Relaxed structures from a DFT study of Co on Hf's site in HfO2 (P42/nmc)

They can include metastable forms and reference structures, such as a clean host or a free molecule. Learned potentials proposed many of the starting structures, and made any amorphous part.

A periodic cell (CoHf19O40, charge +4, net moment 5 μB), relaxed in DD-RSH-CAM with forces of up to 0.14 eV/Å left:
60
Lattice="3.5764 7.1528 -5.2019 3.5764 7.1528 5.2019 7.1528 -3.5764 -5.2019" pbc="T T T"
O 10.05 2.996 -7.967
O 9.931 5.939 -7.913
O 7.937 4.348 -7.529
Hf 6.101 4.441 -6.55
Hf 9.649 4.391 -6.375
O 6.177 6.216 -5.502
O 6.127 2.637 -5.425
O 13.317 9.89 -5.362
O 9.827 2.625 -5.318
O 9.839 6.177 -5.307
O 4.384 4.459 -5.118
O 8.02 0.914 -5.014
O 8.053 4.43 -4.958
O 11.617 8.031 -4.942
O 8.044 8.033 -4.725
Hf 4.405 6.198 -4.109
Hf 7.953 -0.847 -3.955
Hf 4.411 2.693 -3.957
Hf 11.716 6.17 -3.959
Hf 8.005 2.646 -3.89
Hf 11.644 9.874 -3.865
Hf 8.195 6.219 -3.845
O 6.194 6.277 -2.997
O 2.679 2.537 -2.795
O 6.231 2.691 -2.823
O 9.742 9.684 -2.829
O 6.325 9.93 -2.802
O 9.705 2.651 -2.73
O 9.967 6.353 -2.749
O 4.427 4.408 -2.551
O 5.485 8.821 -2.496
O 7.944 11.61 -2.5
O 7.953 0.812 -2.384
O 8.064 4.581 -2.37
O 11.822 8.267 -2.382
O 4.533 0.672 -2.176
O 8.009 7.825 -2.036
O 6.028 6.355 -1.6
Hf 6.254 4.266 -1.411
Hf 2.668 0.897 -1.287
Hf 2.815 4.507 -1.307
Hf 10.067 8.088 -1.343
Hf 6.148 11.645 -1.271
Hf 6.292 0.792 -1.167
Hf 9.804 4.558 -1.246
Co 6.344 8.118 -0.871
O 6.245 2.613 -0.208
O 2.814 2.749 -0.242
O 6.245 9.89 -0.165
O 9.802 6.327 -0.119
O 4.69 4.624 0.092
O 4.589 7.943 0.146
O 0.883 0.936 0.23
O 7.856 4.562 0.233
O 7.684 7.892 0.447
Hf 4.549 2.831 1.126
Hf 4.311 6.271 1.428
Hf 8.118 6.185 1.499
O 6.207 6.177 2.227
O 4.408 7.958 2.838

A periodic cell (CoHf19O40, charge -3, net moment 2 μB), relaxed in DD-RSH-CAM with forces of up to 0.11 eV/Å left:
60
Lattice="3.5764 7.1528 -5.2019 3.5764 7.1528 5.2019 7.1528 -3.5764 -5.2019" pbc="T T T"
O 9.812 2.522 -8.11
O 8.14 4.542 -7.495
Hf 9.948 4.496 -6.509
Hf 6.353 4.466 -6.431
O 6.446 2.629 -5.563
O 9.664 2.729 -5.562
O 6.317 6.316 -5.478
O 9.811 6.276 -5.539
O 13.511 9.716 -5.499
O 8.077 8.095 -5.002
O 4.709 4.427 -4.896
O 8.13 0.845 -4.849
O 7.976 4.516 -4.848
O 11.357 8.092 -4.85
Hf 8.082 -0.994 -3.932
Hf 4.354 2.676 -3.876
Hf 8.047 2.679 -3.902
Hf 4.46 6.245 -3.913
Hf 11.584 6.265 -3.935
Hf 8.005 6.351 -3.923
Hf 8.05 9.844 -3.911
Hf 11.617 9.829 -3.874
O 6.26 10.069 -2.951
O 6.312 -0.725 -2.919
O 6.206 2.672 -2.945
O 9.889 2.698 -2.947
O 6.25 6.023 -2.95
O 9.784 6.1 -2.919
O 9.853 9.995 -2.905
O 2.593 2.642 -2.827
O 4.394 8.012 -2.51
O 8.114 8.08 -2.498
O 4.452 0.97 -2.346
O 4.373 4.378 -2.307
O 11.528 7.986 -2.296
O 8.14 11.712 -2.303
O 8.059 1.087 -2.229
O 8.037 4.291 -2.226
Hf 6.192 4.504 -1.414
Hf 6.32 11.581 -1.411
Hf 2.679 0.892 -1.348
Hf 6.253 0.969 -1.319
Hf 9.843 4.389 -1.32
Hf 9.721 8.015 -1.306
Hf 2.584 4.47 -1.234
Co 6.27 8.042 -0.969
O 2.641 2.621 -0.274
O 6.186 2.795 -0.291
O 9.882 6.236 -0.336
O 6.325 6.008 -0.107
O 6.211 10.074 -0.108
O 0.883 0.84 0.19
O 4.249 4.508 0.3
O 4.349 8.025 0.281
O 8.182 8.06 0.289
O 8.34 4.415 0.362
Hf 8.083 6.239 1.272
Hf 4.584 6.259 1.322
O 6.342 6.303 2.373
O 4.489 7.979 2.847

A periodic cell (CoHf19O40, charge +7), relaxed in HSE06 with forces of up to 0.17 eV/Å left:
60
Lattice="3.5764 7.1528 -5.2019 3.5764 7.1528 5.2019 7.1528 -3.5764 -5.2019" pbc="T T T"
O 9.99 2.94 -7.97
O 10.085 5.831 -7.892
O 7.864 4.48 -7.576
Hf 6.114 4.247 -6.389
Hf 9.645 4.382 -6.398
O 6.166 6.178 -5.635
O 13.355 9.901 -5.376
O 6.001 2.47 -5.258
O 9.846 2.626 -5.295
O 9.767 6.171 -5.313
O 8.032 0.917 -5.08
O 7.956 4.333 -5.013
O 11.724 7.964 -5.004
O 7.944 8.044 -4.757
Hf 4.37 6.209 -4.137
Hf 8.051 -0.827 -3.997
Hf 8.136 6.152 -3.962
Hf 8.191 9.972 -4.047
Hf 7.972 2.575 -3.852
Hf 11.693 6.14 -3.92
Hf 11.65 9.779 -3.887
Hf 4.435 2.722 -3.758
Hf 4.752 -1.14 -3.721
O 6.165 6.456 -3.033
O 9.862 6.412 -2.759
O 2.671 2.565 -2.717
O 6.269 2.682 -2.683
O 9.674 2.665 -2.706
O 9.755 9.679 -2.711
O 6.463 10.026 -2.732
O 4.476 4.409 -2.534
O 5.662 8.899 -2.453
O 7.984 0.787 -2.441
O 8.023 4.648 -2.415
O 11.805 8.195 -2.432
O 4.588 0.673 -2.264
O 5.93 6.456 -1.647
O 7.853 8.05 -1.618
Hf 6.3 4.28 -1.321
Hf 2.799 4.507 -1.322
Hf 9.788 4.533 -1.313
Hf 10.058 8.026 -1.347
Hf 6.203 11.686 -1.277
Hf 6.326 0.787 -1.209
Hf 2.719 0.963 -1.185
Co 6.327 8.141 -0.931
O 2.789 2.79 -0.155
O 6.332 9.747 -0.151
O 6.304 2.565 -0.127
O 9.782 6.333 -0.056
O 4.547 8.004 0.003
O 4.711 4.601 0.092
O 7.916 11.553 0.128
O 0.931 0.947 0.215
O 7.915 4.494 0.183
O 7.102 7.543 0.651
Hf 4.236 6.289 1.333
O 6.34 6.688 1.53
O 4.565 4.662 2.698
O 4.395 7.976 2.768

A periodic cell (CoHf19O40, charge +6, atomic moments summing to 2.7 μB), relaxed in HSE06 with forces of up to 0.14 eV/Å left:
60
Lattice="3.5764 7.1528 -5.2019 3.5764 7.1528 5.2019 7.1528 -3.5764 -5.2019" pbc="T T T"
O 10.033 2.913 -7.956
O 9.965 5.979 -7.973
O 7.968 4.366 -7.588
Hf 6.081 4.428 -6.592
Hf 9.629 4.383 -6.46
O 5.874 2.614 -5.54
O 6.218 6.209 -5.45
O 13.358 9.957 -5.352
O 9.911 2.676 -5.309
O 9.87 6.12 -5.344
O 7.92 1.073 -5.148
O 7.975 4.337 -5.093
O 4.365 4.554 -5.112
O 11.662 8.032 -5.038
O 7.882 8.028 -4.688
Hf 7.85 -0.692 -4.169
Hf 4.48 6.262 -4.064
Hf 8.172 9.926 -4.052
Hf 4.462 2.784 -3.968
Hf 8.113 6.123 -4.036
Hf 11.687 9.853 -3.915
Hf 8.099 2.672 -3.837
Hf 11.756 6.228 -3.834
O 6.306 6.44 -2.882
O 5.889 9.356 -2.949
O 9.851 9.723 -2.893
O 6.27 2.589 -2.848
O 9.783 6.458 -2.8
O 2.791 2.589 -2.7
O 9.803 2.692 -2.685
O 4.541 4.48 -2.56
O 8.106 0.775 -2.511
O 8.059 4.493 -2.499
O 11.841 8.118 -2.486
O 7.815 11.393 -2.507
O 4.513 0.501 -2.077
O 5.31 8.555 -2.116
O 7.842 8.427 -1.793
Hf 6.294 4.231 -1.378
Hf 2.864 4.546 -1.362
O 6.319 6.367 -1.448
Hf 10.022 8.121 -1.445
Hf 6.373 0.723 -1.3
Hf 9.782 4.589 -1.316
Hf 2.708 0.986 -1.156
Hf 6.193 11.76 -1.207
Co 6.432 8.136 -0.698
O 6.187 2.523 -0.261
O 9.727 6.375 -0.191
O 2.726 2.876 -0.124
O 6.302 9.883 -0.127
O 4.727 4.596 0.09
O 7.847 4.518 0.185
O 0.911 0.984 0.261
O 4.852 7.937 0.257
O 7.549 7.895 0.635
Hf 4.362 6.231 1.384
Hf 8.083 6.124 1.536
O 6.146 5.999 2.26
O 4.42 8.12 2.848

A periodic cell (CoHf19O40, charge +5, atomic moments summing to 3.8 μB), relaxed in HSE06 with forces of up to 0.25 eV/Å left:
60
Lattice="3.5764 7.1528 -5.2019 3.5764 7.1528 5.2019 7.1528 -3.5764 -5.2019" pbc="T T T"
O 10.065 2.972 -7.96
O 9.929 5.95 -7.945
O 7.959 4.355 -7.519
Hf 9.652 4.394 -6.404
O 6.163 6.221 -5.527
O 6.063 2.691 -5.439
O 9.849 2.636 -5.325
O 9.904 6.164 -5.332
O 13.341 9.972 -5.35
O 7.917 0.993 -5.053
O 8.081 4.43 -4.983
O 11.645 8.062 -4.969
O 7.931 8.02 -4.707
Hf 7.825 -0.74 -4.065
Hf 4.465 6.257 -4.103
Hf 8.155 9.944 -4.068
Hf 4.446 2.803 -3.988
Hf 8.021 2.692 -3.89
Hf 8.178 6.185 -3.917
Hf 11.765 6.17 -3.936
Hf 11.681 9.868 -3.85
O 6.08 9.44 -3.061
O 6.243 6.369 -2.975
O 9.803 9.739 -2.857
O 2.744 2.581 -2.762
O 6.249 2.59 -2.804
O 9.892 6.413 -2.782
O 9.728 2.694 -2.716
O 4.504 4.443 -2.591
O 7.788 11.42 -2.513
O 8.062 0.721 -2.432
O 8.045 4.548 -2.417
O 11.829 8.241 -2.403
O 5.44 8.648 -2.252
O 4.492 0.499 -2.079
O 7.936 8.133 -1.829
O 6.09 6.311 -1.555
Hf 6.273 4.229 -1.374
Hf 2.864 4.539 -1.367
Hf 10.018 8.132 -1.38
Hf 9.611 11.601 -1.425
Hf 9.797 4.59 -1.315
Hf 6.326 0.758 -1.248
Hf 2.696 0.983 -1.183
Hf 6.145 11.767 -1.19
Co 6.581 8.091 -0.799
O 6.178 2.543 -0.228
O 2.806 2.851 -0.209
O 9.74 6.339 -0.168
O 6.273 9.933 -0.163
O 4.71 4.615 0.081
O 7.941 11.696 0.053
O 7.815 4.528 0.225
O 4.756 7.92 0.195
O 0.936 0.997 0.278
O 7.654 7.922 0.647
Hf 4.31 6.261 1.378
Hf 8.069 6.119 1.54
O 6.133 5.968 2.187
O 4.436 8.027 2.846

A periodic cell (CoHf19O40, charge +4, atomic moments summing to 1 μB), relaxed in HSE06 with forces of up to 0.17 eV/Å left:
60
Lattice="3.5764 7.1528 -5.2019 3.5764 7.1528 5.2019 7.1528 -3.5764 -5.2019" pbc="T T T"
O 10.025 3.103 -8.079
O 9.895 5.974 -7.912
O 8.239 1.19 -7.517
O 7.919 4.417 -7.529
Hf 6.097 4.418 -6.534
Hf 9.621 4.346 -6.443
Hf 9.823 7.895 -6.309
O 6.179 6.213 -5.48
O 6.129 2.637 -5.39
O 9.9 2.614 -5.396
O 13.313 9.905 -5.43
O 9.912 6.068 -5.309
O 4.342 4.452 -5.061
O 8.033 0.88 -4.992
O 8.055 4.375 -4.978
O 11.696 7.961 -4.909
O 8.208 7.937 -4.722
Hf 4.415 6.202 -4.091
Hf 7.884 -0.863 -3.959
Hf 11.711 6.066 -4.001
Hf 7.956 2.602 -3.862
Hf 4.417 2.701 -3.936
Hf 8.197 6.108 -3.888
Hf 8.097 9.795 -3.911
Hf 11.657 9.844 -3.88
O 6.253 6.362 -2.983
O 6.176 10.005 -2.889
O 2.661 2.578 -2.82
O 9.716 2.561 -2.812
O 6.187 2.752 -2.819
O 9.897 6.408 -2.752
O 9.832 9.765 -2.836
O 4.42 4.499 -2.481
O 8.058 4.526 -2.379
O 5.463 8.836 -2.437
O 7.951 11.575 -2.428
O 7.881 0.875 -2.35
O 4.514 0.685 -2.177
O 7.945 8.364 -2.012
O 6.222 6.437 -1.561
Hf 2.603 0.849 -1.361
Hf 9.986 8.116 -1.368
Hf 6.238 4.248 -1.342
Hf 2.79 4.4 -1.251
Hf 6.122 11.688 -1.319
Hf 9.772 4.594 -1.227
Co 6.497 8.192 -0.972
O 2.858 2.625 -0.26
O 6.309 9.82 -0.259
O 6.311 2.57 -0.196
O 9.758 6.347 -0.124
O 4.79 7.876 0.14
O 0.854 0.942 0.208
O 4.688 4.513 0.175
O 7.842 4.579 0.233
O 7.642 7.911 0.46
Hf 4.322 6.19 1.37
Hf 8.08 6.194 1.506
O 6.175 6.215 2.265
O 4.345 7.999 2.787

A periodic cell (CoHf19O40, charge +3, atomic moments summing to 1.8 μB), relaxed in HSE06 with forces of up to 0.32 eV/Å left:
60
Lattice="3.5764 7.1528 -5.2019 3.5764 7.1528 5.2019 7.1528 -3.5764 -5.2019" pbc="T T T"
O 9.947 2.779 -8.04
O 7.933 4.309 -7.565
Hf 6.157 4.431 -6.554
Hf 9.734 4.4 -6.522
O 6.201 2.687 -5.476
O 6.207 6.211 -5.527
O 9.905 2.633 -5.41
O 9.927 6.164 -5.41
O 13.378 9.88 -5.391
O 8.013 0.897 -4.974
O 4.376 4.412 -5.018
O 8.107 4.39 -5.022
O 8.109 7.97 -4.94
O 11.601 8.116 -4.945
Hf 8.279 9.87 -4.197
Hf 8.111 6.135 -4.011
Hf 7.881 -0.872 -3.917
Hf 4.605 2.64 -3.858
Hf 8.165 2.676 -3.907
Hf 4.593 6.16 -3.907
Hf 11.698 9.888 -3.875
Hf 11.634 6.346 -3.822
O 6.38 6.037 -2.976
O 6.591 9.234 -2.989
O 6.404 2.567 -2.889
O 2.77 2.682 -2.883
O 9.799 9.57 -2.891
O 6.194 -1.062 -2.826
O 9.893 2.592 -2.776
O 9.688 6.624 -2.803
O 7.979 11.436 -2.476
O 8.17 0.605 -2.377
O 4.57 4.427 -2.439
O 8.21 4.441 -2.407
O 4.522 0.848 -2.337
O 11.786 8.07 -2.346
O 7.106 8.378 -2.154
O 4.6 8.02 -1.888
Hf 2.851 4.443 -1.351
Hf 6.383 4.569 -1.396
Hf 6.344 0.799 -1.272
Hf 2.705 0.923 -1.299
Hf 10.076 8.085 -1.283
Hf 9.834 4.504 -1.175
Hf 6.264 11.708 -1.213
Co 5.915 8.103 -0.725
O 6.271 2.675 -0.36
O 6.23 6.316 -0.311
O 5.946 9.84 -0.337
O 2.788 2.715 -0.231
O 9.854 6.312 -0.162
O 4.595 4.495 0.093
O 7.992 4.526 0.233
O 7.861 8.093 0.254
O 0.929 0.879 0.48
O 4.634 8.014 0.593
Hf 4.452 6.122 1.271
Hf 7.945 6.34 1.276
O 6.186 6.255 2.347
O 4.415 8.342 3.079

A periodic cell (CoHf19O40, charge +2, atomic moments summing to 1 μB), relaxed in HSE06 with forces of up to 0.13 eV/Å left:
60
Lattice="3.5764 7.1528 -5.2019 3.5764 7.1528 5.2019 7.1528 -3.5764 -5.2019" pbc="T T T"
O 9.872 2.645 -8.022
O 8.024 4.289 -7.488
Hf 9.923 4.45 -6.549
Hf 6.288 4.446 -6.448
O 6.134 6.275 -5.497
O 6.172 2.678 -5.395
O 10.045 2.748 -5.416
O 10.001 6.185 -5.425
O 13.358 10.008 -5.398
O 8.065 7.943 -4.978
O 8.231 0.977 -4.883
O 4.175 4.419 -4.871
O 8.053 4.468 -4.941
O 11.878 7.978 -4.897
Hf 8.126 9.79 -4.124
Hf 7.995 -0.761 -3.904
Hf 8.081 2.744 -3.858
Hf 4.458 6.334 -3.936
Hf 7.906 6.199 -3.819
Hf 11.518 6.302 -3.78
Hf 11.626 9.844 -3.849
Hf 4.554 2.764 -3.729
O 2.646 2.563 -2.966
O 6.137 5.715 -3.031
O 6.33 9.899 -2.935
O 6.257 -1.038 -2.841
O 9.842 2.626 -2.836
O 6.359 2.723 -2.792
O 9.732 6.38 -2.795
O 9.693 9.704 -2.833
O 4.577 0.915 -2.375
O 8.043 0.819 -2.317
O 8.134 4.473 -2.289
O 7.698 7.762 -2.273
O 11.553 8.058 -2.287
O 8.12 11.824 -2.265
O 4.394 4.176 -2.156
O 4.698 7.84 -2.221
O 6.335 9.745 -1.522
Hf 2.703 0.916 -1.384
Hf 9.54 8.126 -1.399
Hf 6.305 0.791 -1.261
Hf 6.264 4.429 -1.32
Hf 2.597 4.545 -1.267
Hf 6.295 11.896 -1.299
Hf 9.822 4.643 -1.19
Co 6.215 7.96 -1.023
O 6.306 6.304 -0.383
O 2.767 2.701 -0.265
O 6.342 2.559 -0.206
O 9.776 6.461 -0.172
O 7.747 8.21 0.194
O 0.84 1.015 0.33
O 4.71 4.493 0.343
O 7.968 4.536 0.337
O 4.846 8.168 0.292
Hf 8.021 6.377 1.241
Hf 4.511 6.268 1.34
O 6.321 6.404 2.31
O 4.383 8.094 2.903

A periodic cell (CoHf19O40, charge +1, atomic moments summing to 1.9 μB), relaxed in HSE06 with forces of up to 0.15 eV/Å left:
60
Lattice="3.5764 7.1528 -5.2019 3.5764 7.1528 5.2019 7.1528 -3.5764 -5.2019" pbc="T T T"
O 9.88 2.81 -8.058
O 8.054 4.505 -7.504
Hf 6.324 4.408 -6.454
Hf 10.035 4.47 -6.529
O 6.243 6.268 -5.588
O 6.121 2.635 -5.456
O 9.977 2.726 -5.457
O 13.327 9.866 -5.467
O 9.849 6.177 -5.365
O 4.331 4.461 -4.991
O 8.131 0.958 -4.912
O 7.967 4.402 -4.913
O 11.687 7.979 -4.886
O 8.086 8.023 -4.842
Hf 4.448 6.227 -3.975
Hf 8.073 9.863 -3.975
Hf 8.152 -0.826 -3.918
Hf 4.46 2.708 -3.922
Hf 7.947 6.186 -3.918
Hf 11.625 9.834 -3.932
Hf 8.05 2.68 -3.804
Hf 11.487 6.28 -3.775
O 6.181 5.821 -3.082
O 6.341 10.269 -3.081
O 9.867 2.575 -2.883
O 6.232 2.787 -2.882
O 9.794 9.704 -2.855
O 6.415 -1.044 -2.78
O 9.684 6.407 -2.78
O 4.319 4.316 -2.36
O 8.205 11.775 -2.361
O 4.601 0.832 -2.29
O 7.99 0.952 -2.294
O 8.11 4.411 -2.296
O 11.621 8.009 -2.301
O 7.707 7.999 -2.192
O 4.814 8.091 -2.194
Hf 2.685 0.892 -1.456
Hf 6.19 4.43 -1.434
Hf 6.334 11.663 -1.436
Hf 2.622 4.527 -1.251
Hf 9.639 8.044 -1.327
Hf 6.308 0.83 -1.166
Hf 9.792 4.532 -1.167
Co 6.26 8.046 -0.92
O 6.12 6.358 -0.557
O 6.397 9.732 -0.558
O 2.703 2.668 -0.385
O 6.347 2.648 -0.264
O 9.825 6.336 -0.162
O 4.611 4.476 0.211
O 7.985 4.536 0.314
O 7.922 7.982 0.28
O 4.597 8.11 0.279
O 0.86 0.914 0.359
Hf 4.487 6.229 1.277
Hf 8.189 6.236 1.426
O 6.301 6.476 2.158
O 6.221 9.617 2.16
O 4.346 8.109 2.913

A periodic cell (CoHf19O40, atomic moments summing to 4.8 μB), relaxed in HSE06 with forces of up to 0.12 eV/Å left:
60
Lattice="3.5764 7.1528 -5.2019 3.5764 7.1528 5.2019 7.1528 -3.5764 -5.2019" pbc="T T T"
O 9.872 2.8 -8.073
O 8.024 4.442 -7.538
Hf 6.29 4.443 -6.518
Hf 9.878 4.482 -6.453
O 9.821 2.629 -5.471
O 6.28 2.73 -5.471
O 6.28 6.214 -5.549
O 9.771 6.329 -5.473
O 13.376 9.84 -5.46
O 4.336 4.412 -4.958
O 7.959 0.899 -4.935
O 8.14 4.462 -4.935
O 11.722 8.002 -4.926
O 7.944 8.085 -4.85
Hf 8.074 -0.893 -3.936
Hf 4.489 2.648 -3.894
Hf 8.047 2.68 -3.893
Hf 4.463 6.177 -3.931
Hf 8.023 6.251 -3.936
Hf 11.55 6.263 -3.855
Hf 11.625 9.832 -3.902
Hf 8.056 9.911 -3.931
O 2.662 2.561 -2.968
O 6.245 5.956 -3.002
O 6.275 10.138 -3.003
O 6.325 -1.062 -2.855
O 9.84 2.584 -2.862
O 6.256 2.778 -2.863
O 9.772 6.427 -2.856
O 9.8 9.718 -2.87
O 4.526 0.884 -2.267
O 7.989 0.924 -2.322
O 4.398 4.429 -2.339
O 8.11 4.441 -2.324
O 11.65 8.075 -2.336
O 8.124 11.663 -2.34
O 7.844 8.028 -2.218
O 4.677 8.065 -2.221
Hf 6.254 4.515 -1.363
Hf 6.268 11.576 -1.361
Hf 2.685 0.893 -1.311
Hf 6.281 0.935 -1.265
Hf 9.816 4.426 -1.265
Hf 2.654 4.494 -1.318
Co 6.261 8.044 -1.304
Hf 9.797 8.031 -1.251
O 6.229 6.451 -0.396
O 6.297 9.638 -0.397
O 2.668 2.724 -0.347
O 6.301 2.675 -0.257
O 9.906 6.184 -0.272
O 4.611 4.525 0.244
O 7.954 4.512 0.275
O 1.004 0.851 0.351
O 8.345 8.016 0.385
O 4.179 8.075 0.384
Hf 4.454 6.289 1.307
Hf 8.123 6.251 1.347
O 6.281 6.378 2.233
O 4.42 8.054 2.934

A periodic cell (CoHf19O40, charge -1, atomic moments summing to 3.9 μB), relaxed in HSE06 with forces of up to 0.10 eV/Å left:
60
Lattice="3.5764 7.1528 -5.2019 3.5764 7.1528 5.2019 7.1528 -3.5764 -5.2019" pbc="T T T"
O 9.839 2.743 -8.08
O 8.039 4.449 -7.524
Hf 6.298 4.466 -6.507
Hf 9.909 4.48 -6.489
O 9.845 2.642 -5.494
O 6.319 2.721 -5.504
O 6.307 6.245 -5.53
O 9.836 6.319 -5.503
O 13.417 9.844 -5.473
O 8.028 0.891 -4.908
O 4.4 4.454 -4.916
O 8.137 4.477 -4.908
O 11.734 8.026 -4.904
O 8.014 8.077 -4.896
Hf 8.056 -0.896 -3.913
Hf 4.438 2.674 -3.909
Hf 8.029 2.688 -3.89
Hf 4.458 6.238 -3.886
Hf 8.011 6.272 -3.927
Hf 11.563 6.259 -3.897
Hf 11.614 9.836 -3.907
Hf 8.026 9.864 -3.893
O 6.251 5.966 -2.987
O 6.253 10.111 -2.971
O 6.285 -1.001 -2.891
O 2.644 2.597 -2.925
O 9.839 2.6 -2.886
O 6.227 2.731 -2.895
O 9.781 6.352 -2.889
O 9.813 9.76 -2.891
O 4.483 0.884 -2.297
O 7.992 0.932 -2.296
O 4.395 4.427 -2.297
O 8.083 4.394 -2.299
O 4.604 8.021 -2.268
O 7.903 8.058 -2.278
O 11.609 8.052 -2.318
O 8.108 11.651 -2.298
Hf 2.663 0.898 -1.317
Hf 6.244 0.941 -1.296
Hf 9.813 4.431 -1.28
Hf 2.617 4.478 -1.303
Hf 6.237 4.526 -1.329
Co 6.257 8.048 -1.256
Hf 9.745 8.043 -1.296
Hf 6.261 11.57 -1.322
O 6.288 6.375 -0.359
O 2.698 2.701 -0.317
O 6.324 2.678 -0.282
O 9.891 6.211 -0.307
O 6.308 9.714 -0.35
O 0.989 0.872 0.316
O 4.596 4.49 0.289
O 8.012 4.492 0.288
O 8.304 8.044 0.357
O 4.249 8.056 0.355
Hf 4.453 6.267 1.299
Hf 8.07 6.269 1.298
O 6.268 6.333 2.266
O 4.427 8.04 2.911

A periodic cell (CoHf19O40, charge -2, atomic moments summing to 2.9 μB), relaxed in HSE06 with forces of up to 0.11 eV/Å left:
60
Lattice="3.5764 7.1528 -5.2019 3.5764 7.1528 5.2019 7.1528 -3.5764 -5.2019" pbc="T T T"
O 9.826 2.675 -8.102
O 8.061 4.465 -7.502
Hf 6.307 4.471 -6.472
Hf 9.92 4.489 -6.518
O 6.344 2.683 -5.533
O 9.812 2.674 -5.526
O 6.301 6.276 -5.498
O 9.826 6.304 -5.544
O 13.441 9.804 -5.494
O 8.098 0.88 -4.874
O 4.502 4.457 -4.886
O 8.055 4.488 -4.878
O 11.634 8.047 -4.894
O 8.055 8.077 -4.935
Hf 8.051 -0.928 -3.909
Hf 4.424 2.666 -3.909
Hf 8.037 2.683 -3.892
Hf 11.609 6.247 -3.929
Hf 4.466 6.259 -3.879
Hf 8.018 6.295 -3.905
Hf 8.021 9.836 -3.874
Hf 11.612 9.835 -3.902
O 6.265 -0.908 -2.924
O 2.648 2.639 -2.878
O 6.229 2.677 -2.919
O 9.853 2.679 -2.916
O 6.249 6.029 -2.943
O 9.811 6.272 -2.925
O 9.827 9.821 -2.904
O 6.247 10.055 -2.936
O 4.502 8.033 -2.376
O 7.992 8.046 -2.371
O 4.46 0.899 -2.319
O 8.027 0.959 -2.269
O 4.411 4.426 -2.266
O 8.058 4.401 -2.268
O 11.595 8.043 -2.3
O 8.094 11.642 -2.265
Hf 2.67 0.897 -1.318
Hf 6.246 0.956 -1.312
Hf 9.83 4.414 -1.306
Hf 2.614 4.468 -1.276
Hf 6.229 4.552 -1.306
Co 6.244 8.042 -1.294
Hf 9.734 8.03 -1.327
Hf 6.268 11.539 -1.298
O 2.689 2.667 -0.29
O 6.295 2.716 -0.295
O 9.904 6.222 -0.345
O 6.281 6.283 -0.244
O 6.277 9.807 -0.237
O 0.934 0.866 0.267
O 4.491 4.478 0.316
O 8.099 4.473 0.311
O 8.275 8.045 0.327
O 4.276 8.05 0.319
Hf 4.487 6.277 1.286
Hf 8.035 6.275 1.275
O 6.271 6.292 2.32
O 4.465 8.037 2.883

A periodic cell (CoHf19O40, charge -3, atomic moments summing to 2 μB), relaxed in HSE06 with forces of up to 0.12 eV/Å left:
60
Lattice="3.5764 7.1528 -5.2019 3.5764 7.1528 5.2019 7.1528 -3.5764 -5.2019" pbc="T T T"
O 9.806 2.485 -8.138
O 8.155 4.552 -7.496
Hf 9.941 4.495 -6.519
Hf 6.359 4.473 -6.443
O 6.48 2.63 -5.598
O 9.634 2.73 -5.595
O 9.815 6.279 -5.56
O 6.313 6.324 -5.478
O 13.512 9.712 -5.522
O 8.081 8.101 -5.011
O 4.709 4.419 -4.894
O 11.363 8.082 -4.855
O 8.15 0.837 -4.845
O 7.956 4.529 -4.838
Hf 8.08 -1.011 -3.949
Hf 4.335 2.69 -3.859
Hf 8.045 2.68 -3.918
Hf 4.46 6.244 -3.916
Hf 11.57 6.265 -3.93
Hf 7.997 6.367 -3.93
Hf 8.041 9.844 -3.907
Hf 11.613 9.825 -3.893
O 6.193 2.665 -2.97
O 9.899 2.717 -2.975
O 6.251 6.028 -2.956
O 6.249 10.068 -2.963
O 6.316 -0.687 -2.938
O 9.778 6.071 -2.938
O 9.854 10.043 -2.936
O 2.578 2.702 -2.819
O 4.34 8.008 -2.545
O 8.16 8.09 -2.52
O 4.428 0.97 -2.353
O 4.378 4.377 -2.305
O 11.508 7.993 -2.307
O 8.123 11.713 -2.298
O 8.058 1.128 -2.225
O 8.032 4.262 -2.216
Hf 6.19 4.497 -1.43
Hf 6.307 11.58 -1.423
Hf 2.675 0.891 -1.341
Hf 6.25 0.972 -1.335
Hf 9.844 4.381 -1.333
Hf 9.728 8.015 -1.311
Hf 2.57 4.465 -1.249
Co 6.278 8.034 -0.467
O 9.898 6.231 -0.359
O 2.646 2.614 -0.279
O 6.204 2.795 -0.311
O 6.35 6.002 -0.121
O 6.205 10.062 -0.129
O 0.885 0.832 0.173
O 4.257 4.513 0.297
O 4.326 8.012 0.279
O 8.22 8.067 0.298
O 8.368 4.42 0.373
Hf 4.596 6.241 1.339
Hf 8.089 6.229 1.285
O 6.347 6.246 2.388
O 4.51 7.985 2.833
